DFT results

| Crystal | Space group | Case | Method | Remark | Mean atomic volume [Å3/atom] | measured |
|---|---|---|---|---|---|---|
| Al5As3InSb3 | P3m1 | (11-20) biaxial strain, ε = -0.5% | r2SCAN | - | 26.8 | - |
| CuAgZnGeS4 | I-4 | - | vdW-DF2 | - | 22.5 | - |
| delafossite CoO2Pd | R-3m | +0.75% axial strain in the [1-100] direction | MACE-MPA-0 (machine-learned potential) | - | 11.0 | - |
| O4S2Ti3 | C2/m | - | rVV10 | - | 15.5 | - |
| AuSc2Si2Zn | P-6m2 | - | HSE06 | doubtful: it relaxed to a cell whose proportions differ from the given one's by over 8% | 17.7 | - |
| BiNbO4 | I41/a | - | PBEsol | - | 13.2 | BiNbO4 (P-1): volume = 13.55 Å³/atom (diffraction) |
| hcp Li | P63/mmc | - | LDA | - | 19.0 | volume = 21.34 Å³/atom (78 K, diffraction) |
| Hg4SSe3 | R3m | - | PBEsol | - | 28.0 | - |
| GePt3Sr2 | R-3m | - | r2SCAN | - | 20.0 | - |
| Ag2RuZr | I4/mmm | - | BEEF-vdW | - | 17.6 | - |
| Mg2O4Zr | Imma | - | rigid-ion Morse (force field) | - | 12.0 | - |
| CoRhTa | C2/m | (001) biaxial strain, ε = -0.5% | PET-OMat-S (machine-learned potential) | - | 14.0 | - |
| Ba2LaZrO6 | C2/m | -0.8% uniaxial strain along [010] | HSE06 | - | 16.7 | - |
| AsB4PSb2 | Amm2 | - | PET-OMAD-S (machine-learned potential) | - | 15.0 | - |
| GaNY3 | Pm-3m | - | vdW-DF2 | - | 22.5 | - |
| CuOSc2Zr | P4/mmm | - | PBEsol | - | 15.9 | - |
| ordered TiS1.25Te0.75 | P3m1 | +2.4% axial strain in the [11-20] direction | r2SCAN+D3(BJ)-ATM | - | 22.8 | - |
| BIr2LaZn2 | P4/mmm | - | HSE06 | - | 16.5 | - |
| CdS | P3121 | - | PET-MAD-S 1.6 (machine-learned potential) | - | 22.1 | CdS (F-43m): volume = 24.81 Å³/atom (diffraction) |
| Rh3Ru | Cmmm | - | HSE06 | - | 13.4 | - |
| LuMg3 | Fm-3m | - | SOGGA | - | 23.2 | - |
| TiPtS2Se2 | P3m1 | - | optB88-vdW | - | 21.1 | - |
| AsGa4N3 | P-43m | - | PET-OMat-S (machine-learned potential) | - | 14.4 | - |
| NbAl | Cmmm | - | MS1 | - | 16.7 | - |
| Fe2MnPt5 | I4/mmm | - | r2SCAN | not the ground state | 14.6 | - |
| HfZrMoCu | F-43m | - | HSE06 | - | 17.7 | - |
| Mn2AlB2 MAB phase | Cmmm | - | MACE-MPA-0 (machine-learned potential) | - | 9.0 | volume = 9.35 Å³/atom (diffraction) |
| BaRh2Sn2 | I4/mmm | - | SevenNet-l3i5 (machine-learned potential) | - | 24.9 | - |
| Al3AsNP | Imm2 | (001) biaxial strain, ε = -3% | PBEsol | - | 16.6 | - |
| ordered GaP0.5As0.5 | P3m1 | - | PBEsol | - | 21.3 | - |
| Be3Hg2S6Zn | P3m1 | - | r2SCAN | - | 18.7 | - |
| ordered PbSe0.8Te0.2 | R-3m | P = 6 GPa | r2SCAN | - | 27.6 | - |